Calculated properties

r2SCAN+rVV10 gives Ta2Si2CGe3 in No. 35 (remark: doubtful: it includes the strain energy of another functional's geometry) a heat of formation of 0.34 eV per atom.

PBEsol predicts that Pb2SrSe3 in No. 71 has a m_h* (harmonic average over directions) of 0.230 m_0, a Hill shear modulus of 27.29 GPa, a Young's modulus (Voigt–Reuss–Hill average) of 69.46 GPa, a Poisson's ratio ν_H in the Hill approximation of 0.273 and a polycrystalline longitudinal sound velocity of 3.518 km s⁻¹.

PET-MAD-S 1.6+D3(BJ) (machine-learned potential) gives Bi2Sb2SeTe5 in No. 8 a Hill shear modulus of 16.63 GPa, a Young's modulus (Voigt–Reuss–Hill average) of 42.25 GPa and a Poisson's ratio ν_H in the Hill approximation of 0.270.

r2SCAN predicts that In3Cs3As2 in No. 166 has an average volume per atom of 35.3 Å3/atom.

LDA predicts that RhCo4 in I4/m (remark: doubtful: it includes the strain energy of another functional's geometry) has a heat of formation of 0.08 eV per atom.

PBEsol gives Ni9GeSb2 in No. 123 (uniaxially strained by -1% along [001]) an average volume per atom of 11.9 Å3/atom.

r2SCAN+rVV10 gives Hf2WS5Te in P3m1 an elastic stiffness constant C44 of 13.55 GPa and a Poisson's ratio ν_H in the Hill approximation of 0.220.

PBEsol predicts that PtRh2V3 in No. 123 has a density of electronic states g(E) within roughly 0.2 eV on either side of the Fermi level of 1.018 states/eV per atom, a Hill shear modulus of 123.7 GPa, a Young's modulus (Voigt–Reuss–Hill average) of 320.6 GPa, an elastic stiffness constant C11 of 499.9 GPa, an elastic stiffness constant C12 of 108.3 GPa and an elastic stiffness constant C13 of 179.1 GPa.

rev-vdW-DF2 gives C4H9N in No. 14 a m_h* (harmonic average over directions) of 3.282 m_0.

MACE-MPA-0 (machine-learned potential) predicts that Zn4HgSeTe4 in No. 8 (remark: without LO-TO splitting) has a highest optical phonon frequency at Γ of 198 1/cm.

PBEsol predicts that Al4ScN5 in No. 71 has a compression modulus of 247 GPa.

LDA gives full-Heusler SnCo2Hf (remark: doubtful) an average volume per atom of 14.2 Å3/atom. As measured, it has a volume of 15.03 Å³/atom (diffraction).